DFT results

With PBE, we obtain for InP (-1% (001) biaxial strain) a cell volume per atom of 26 A^3/atom. In the lab, unstrained InP (F-43m) shows a volume of 25.41 Å³/atom (diffraction).

Calculations on GaBNSb [R3m] with rev-vdW-DF2 yield a cell volume per atom of 14 A^3/atom.

Calculations on HfZrTi2O8 [C222] with CHGNet 0.3.0 (machine-learned potential) yield a cell volume per atom of 13 A^3/atom.

With PBE, we obtain for ZrHfGe2Se8 [No. 21] (P = 4 GPa) a cell volume per atom of 24 A^3/atom.

Calculations on Ti3CN2 [No. 71] (-1.6% (001) biaxial strain) with GFN1-xTB (tight binding) yield a cell volume per atom of 9 A^3/atom.

With PBEsol, we obtain for HgS [No. 186] (relaxed from P63mc polymorph 1) a cell volume per atom of 26 A^3/atom. Measurements on HgS (F-43m) find a volume of 25.05 Å³/atom (diffraction).

With PET-OMat-S (machine-learned potential), we obtain for SnZrBa2O6 [No. 225] (P = 6 GPa) a cell volume per atom of 14 A^3/atom.

Calculations on Al2PAs [No. 8] (-0.8% (001) biaxial strain) with PBE yield a cell volume per atom of 22 A^3/atom.

With PBEsol+D3, we obtain for RbHS [No. 11] a cell volume per atom of 25 A^3/atom.

Calculations on HfZrO4 [I41/a] with vdW-DF-cx yield a cell volume per atom of 11 A^3/atom.

Calculations on AlB2-type WB2 [No. 191] with PET-OMat-S (machine-learned potential) yield a cell volume per atom of 9 A^3/atom. When WB2 (P6/mmm) is measured, the volume is 8.03 Å³/atom (diffraction).

With RPBE+U+SOC, we obtain for HgTe [F-43m] a cell volume per atom of 38 A^3/atom. When it is measured, the volume is 33.50 Å³/atom (diffraction).

With PBE, we obtain for Sn2NF4Cl [Pmmm] a cell volume per atom of 21 A^3/atom.

With r²SCAN, we obtain for Zn2Mg2S3Se [No. 156] a cell volume per atom of 22 A^3/atom.

With PET-OMAD-S (machine-learned potential), we obtain for PbMgSSe [No. 160] a cell volume per atom of 23 A^3/atom.

Calculations on ZnCdS2 [No. 156] with Stillinger-Weber (force field) yield a cell volume per atom of 22 A^3/atom.

Calculations on delta′-NbN with rSCAN yield a cell volume per atom of 11 A^3/atom. As measured, it has a volume of 10.55 Å³/atom (diffraction).

Calculations on W2GeSi3 [No. 38] with SevenNet-0 (machine-learned potential) yield a cell volume per atom of 14 A^3/atom.

With PBEsol, we obtain for Zr2PbBaO6 [No. 8] (-2.25% (100) biaxial strain) a cell volume per atom of 14 A^3/atom.

Calculations on Hg2AsBr [No. 160] with PBE+D3(BJ) yield a cell volume per atom of 32 A^3/atom.

Calculations on NbTaLi2S6 [No. 146] with PW91 yield a cell volume per atom of 20 A^3/atom.

With MACE-MPA-0+D3(BJ) (machine-learned potential), we obtain for Ga4TeSe2S [No. 156] a cell volume per atom of 25 A^3/atom.

With PBEsol, we obtain for GaAl3Sb4 [No. 215] (+1% (001) biaxial strain) a cell volume per atom of 29 A^3/atom.

With SevenNet-0 (machine-learned potential), we obtain for B1 InN (-1.5% (001) biaxial strain) a cell volume per atom of 13 A^3/atom. Experimentally, unstrained InN (P63mc) has a volume of 15.39 Å³/atom (diffraction).

With PW91, we obtain for NaCl-type SnTe (P = 0.5 GPa) a cell volume per atom of 32 A^3/atom. Experimentally, SnTe (Fm-3m) at ambient pressure has a volume of 31.11 Å³/atom (diffraction).

With rVV10, we obtain for ScGe2InTe5 [No. 156] (+1% (0001) biaxial strain) a cell volume per atom of 31 A^3/atom.

With LDA, we obtain for Ir3TiO8 [No. 10] (uniaxial strain ∥ [001]: +1%) a cell volume per atom of 10 A^3/atom.

With PBE, we obtain for Pb2ZrTiO6 [Pmm2] a cell volume per atom of 14 A^3/atom.

With PBE+U, we obtain for Sr2NiTl2O6 [I4/mmm] a cell volume per atom of 15 A^3/atom.

With PBEsol, we obtain for Zn2SeTe [No. 156] (-1% (11-20) biaxial strain) a cell volume per atom of 25 A^3/atom.

With Stillinger-Weber (force field), we obtain for ZnHgCdS3 [No. 156] a cell volume per atom of 23 A^3/atom.

With EAM (force field), we obtain for CuTi [No. 166] (remark: doubtful: it relaxed to a cell whose proportions differ from the given one's by over 8%) a cell volume per atom of 15 A^3/atom. In experiments on CuTi (P4/mmm), the volume is 14.08 Å³/atom (diffraction).